Computed values

magnesium indium telluride (MgIn2Te4) (I-4) | HSE06+D3 | calculated band gap 2.06 eV
thorium oxyselenide (ThOSe) (P4/nmm) | HSE06 hybrid DFT | calculated band gap 1.57 eV; vs measured: band gap = 1.65 eV (single crystal, single-crystal optical absorption)
AlCu2Se3 (Cc) | r2SCAN+rVV10 | calculated band gap 0.00 eV
Cd2TeI3 (P2_1/c) | HSE06 hybrid DFT | calculated band gap 2.74 eV
AgGaS2O8 (C2/m) | r2SCANh | calculated band gap 4.63 eV
CsCuTe3 (C2/c) | HSE06 hybrid DFT | calculated band gap 0.99 eV
ZnTa2B (P6_3/mmc) | r2SCAN meta-GGA | calculated band gap 0.00 eV
Ge3Te4 (R-3m) | rev-vdW-DF2 | calculated band gap 0.00 eV
Zn3Zr4 (P6/mmm) | r2SCAN meta-GGA | calculated band gap 0.00 eV
Zr2Sc3 (C2/m) | r2SCAN meta-GGA | calculated band gap 0.00 eV
K2CoCr4O14·2H2O (P-1) | HSE06 hybrid DFT | calculated band gap 2.63 eV
HfCdCl6 (P-31c) | r2SCAN+rVV10 | calculated band gap 4.17 eV